Simulation summary

Q: What does PET-OMAD-S (machine-learned potential) give for C₂Cr₃ (#127) (+0.5% biaxial strain in the (110) plane)?
A: The volume is 8.3 Å³ per atom.
Measurements on unstrained C2Cr3 (Pnma) find a volume of 9.02 Å³/atom (diffraction).

Q: What does r²SCAN+rVV10 give for Pb₇Se₄SnTe₄ (#6)?
A: The volume is 31.4 Å³ per atom.

Q: What does PET-OMat-S (machine-learned potential) give for FeMn2TiO6 (R3)?
A: The volume is 10.8 Å³ per atom.

Q: What does r²SCAN-L give for N₂SrZr (#122) (at 3 GPa)?
A: The volume is 17.1 Å³ per atom.